Simulation summary

[SevenNet-l3i5 (machine-learned potential)] orthorhombic NbNiPd (Pmmm), (1+1) SL: bulk modulus = 199 GPa
[WC] rhombohedral silver indium selenide (AgInSe2) (R-3m): elastic constant C11 = 113.4 GPa, elastic constant C12 = 52.27 GPa, elastic constant C13 = 59.98 GPa, elastic constant C33 = 98.01 GPa
[rSCAN] tetragonal Mg2YGe2 (I4/mmm): density of states within about 0.4 eV of the Fermi level = 0.387 states/eV per atom
[DFT (PBEsol)] rhombohedral perovskite potassium niobate (remark: doubtful: two programs disagree under PBEsol): reflectance at 589 nm = 20.19 %, refractive index at 193 nm = 1.342, extinction coefficient at 193 nm = 0.283 [experiment: KNbO3 (amorphous): refractive index = 2.119 (barrier layer amorphised by He ion implantation, waveguide mode profiling)]
[DFT-LDA] BaSrAu2P2 (Pmm2), 2 + 2 superlattice: density of states within about 0.4 eV of the Fermi level = 0.253 states/eV per atom
[DFT (PBEsol)] A15 Cr3Pt: volume = 12.3 Å³ per atom [experiment: volume = 13.03 Å³/atom (diffraction)]
[evGW+BSE] orthorhombic dichlorophosphazene (PNCl2) (Cmc21): binding energy of the lowest direct exciton = 2.132 eV, energy of the lowest bright exciton = 6.698 eV, refractive index at 589 nm with excitons = 1.673 [experiment: PNCl2 (triclinic): refractive index = 1.649 (single crystal, middle principal value)]
[PET-OMat-S (machine-learned potential)] tetragonal Ni2MnFe (P4/mmm), (1+1) SL (remark: not the ground state): shear modulus (Hill average) = 70.35 GPa, Young's modulus (Hill average) = 168.3 GPa, elastic constant C11 = 116.2 GPa, elastic constant C12 = 48.65 GPa, elastic constant C13 = 97.13 GPa, elastic constant C33 = 222.0 GPa
[r2SCAN meta-GGA] tetragonal ordered Cd0.5Hg0.5Te (P4/nmm), (2+2) SL: density of states within about 0.4 eV of the Fermi level = 0.509 states/eV per atom
[DFT (PBEsol)] orthorhombic Nb5Ag (Cmmm): density of states within about 0.4 eV of the Fermi level = 0.948 states/eV per atom
[GFN1-xTB (tight binding)] hexagonal WNbS4 (P-6m2): volume = 16.8 Å³ per atom
[WC] tetragonal TaNbFe4Pt2 (P4/mmm), (1+1) SL: net magnetic moment = 0.67 μB per atom
[DFT (PBEsol)] orthorhombic Sc2ZnSe (Cmcm): density of states within about 0.4 eV of the Fermi level = 0.681 states/eV per atom
[DFT (PBEsol)] MnCoNi2 (P4/mmm): formation energy = -0.02 eV per atom
[DFT (PBEsol)] tetragonal ScPtPdCd (I-4m2): formation energy = -0.80 eV per atom
[DFT-LDA] Ti6SnPb (Pm-3), 1 + 1 superlattice: computed band gap = 0.00 eV